First-principles data

In experiments on unstrained Cu3Sn (Cmcm), the band gap is 0 eV (metallic, no gap). r2SCAN+rVV10 gives ε-Cu3Sn (space group Pmmn) ((001) plane strained biaxially by -1.2%) a calculated band gap of 0.00 eV.

PBE predicts that rhombohedral AlGaO3 (space group R-3) has a density of 5.099 g/cm³, a mean distance to the nearest neighbour of 1.901 Å, a lattice constant a of 4.934 Å, a lattice constant c of 13.41 Å and a mean distance from the Al site to its 6 nearest neighbours of 1.936 Å.

HSE06 predicts that cubic K2CuLaCl6 (space group Fm-3m) (under 2 GPa) has a calculated smallest direct gap of 4.240 eV.

In experiments on unstrained GaAs (zincblende, F-43m), the density is 5.35 g/cm³ (300 K). LDA gives SC16 gallium monoarsenide ((111) plane strained biaxially by +1.5%) a lattice constant a of 6.938 Å, a density of 5.755 g/cm³, a mean distance to the nearest neighbour of 2.424 Å, a shortest distance from As to its first shell of neighbours of 2.418 Å, a longest distance from As to its first shell of neighbours of 2.511 Å and a strain normal to the (111) plane of -0.928 %.

SevenNet-0 (machine-learned potential) gives trigonal NiCuIn (space group P3m1) an elastic constant C44 of 46.13 GPa and a Poisson's ratio (Hill average) of 0.433.

PBEsol predicts that monoclinic PtCrO2 (space group C2/m) has an energy of formation of -1.39 eV per atom.

r2SCAN predicts that monoclinic InSb3Se2Te4 (space group Cm) (remark: doubtful: it includes the strain energy of another functional's geometry) has an energy of formation of -0.23 eV per atom.

PET-OMAD-S (machine-learned potential) gives rhombohedral VZrCN (space group R3m) an elastic constant C44 of 178.1 GPa, a Poisson's ratio (Hill average) of 0.245, a longitudinal speed of sound in a polycrystal of 8.266 km/s, a transverse speed of sound in a polycrystal of 4.805 km/s and an elastic Debye temperature of 728.2 K.

GFN1-xTB (tight binding) gives rhombohedral ordered Sn0.25Ge0.75 (space group R3m) (under uniaxial strain of +2% in the [0001] direction, other dimensions fixed) an energy relative to the unstrained cell of 3.697 meV/atom and a uniaxial stress, positive in tension of 2.125 GPa.

PBEsol predicts that TaZrCu (space group I4mm) (remark: without LO-TO splitting) has a top optical phonon of 194 cm⁻¹.

revPBE predicts that hexagonal ZrB2 (zirconium boride) (space group P6/mmm) (cell parameters taken from AlB2) has a lowest optical phonon at the zone centre (negative if imaginary) of 564.5 cm⁻¹.

In the lab, Zr0.5Ti0.5O2 (orthorhombic, Pbcn) shows a density of 5.15 g/cm³ (theoretical density from unit cell). LDA gives tetragonal ordered Zr0.5Ti0.5O2 (space group I-4m2) a lattice constant a of 3.858 Å, a lattice constant c of 10.06 Å, a density of 4.505 g/cm³ and a mean distance to the nearest neighbour of 1.963 Å.